Nb5Pt3O (P63/mcm): calculated and measured properties

### Band gap
| source | value | notes |
|---|---|---|
| r2SCAN | 0.00 eV | calculated |
| expt. | 0 eV | a metal, no gap |